We ran DFT (PBEsol) on PdIn [Pm-3m] and found that its V/N is 17.1 Å^3/atom.
We ran DFT (PBE) on tetragonal molybdenum monoboride and found that its V/N is 10.4 Å^3/atom. Experimentally, it has a volume of 10.23 Å³/atom (diffraction).
We ran DFT (PBEsol) on AlWZrC [P6_3mc, hexagonal] and found that its V/N is 14.7 Å^3/atom.
When chalcopyrite copper indium selenide [I-42d, tetragonal] is calculated with PET-OMAD-S (machine-learned potential), the V/N is 24.1 Å^3/atom. When it is measured, the volume is 24.26 Å³/atom (diffraction).
We ran PBE+D3 on ZnCdSe2 [P-4m2, tetragonal] (-2% strain applied along the [001] axis) and found that its V/N is 25.7 Å^3/atom.
When 2H-carborundum [P6_3mc, hexagonal] ((10-10) biaxial strain, ε = +4.5%) is calculated with Tersoff (force field), the V/N is 11.1 Å^3/atom. As measured, unstrained SiC (P63mc) has a volume of 10.34 Å³/atom (diffraction).
When Al3Cu [Cmmm, orthorhombic] is calculated with DFT-LDA, the V/N is 14.2 Å^3/atom.
We ran MACE-MPA-0 (machine-learned potential) on beryllium [P6_3/mmc, hexagonal] ((10-10) biaxial strain, ε = -0.75%) and found that its V/N is 7.7 Å^3/atom. Experimentally, unstrained Be (P63/mmc) has a volume of 8.11 Å³/atom (diffraction).
When Zn2SeTe [P-4m2, tetragonal] (6 GPa) is calculated with DFT-LDA, the V/N is 22.6 Å^3/atom.
When NbV3N4 [P4/mmm, tetragonal] is calculated with r2SCAN meta-GGA, the V/N is 9.3 Å^3/atom.
When body-centered cubic molybdenum is calculated with DFT (PBEsol), the V/N is 15.4 Å^3/atom. As measured, Mo (Im-3m) has a volume of 15.58 Å³/atom (diffraction).
We ran PET-OMat-S (machine-learned potential) on cubic cesium cadmium trichloride [Pm-3m, cubic] and found that its V/N is 30.3 Å^3/atom. Experiment gives it a volume of 28.12 Å³/atom (diffraction).
We ran r2SCAN meta-GGA on AgCuAl2 [Fm-3m] and found that its V/N is 14.7 Å^3/atom.
We ran DFT-LDA on platinous sulfide [P4_2/mmc, tetragonal] (+3% strain applied along the [001] axis) and found that its V/N is 18.0 Å^3/atom. Experimentally, unstrained PtS (P42/mmc) has a volume of 18.36 Å³/atom (diffraction).
When delafossite RhCuO2 ((0001) biaxial strain, ε = +0.8%) is calculated with MACE-MPA-0+D3(BJ) (machine-learned potential), the V/N is 12.0 Å^3/atom. When unstrained RhCuO2 (R-3m) is measured, the volume is 11.71 Å³/atom (diffraction).
We ran DFT (PBEsol) on Al2In2P3As [P3m1, trigonal] and found that its V/N is 23.5 Å^3/atom.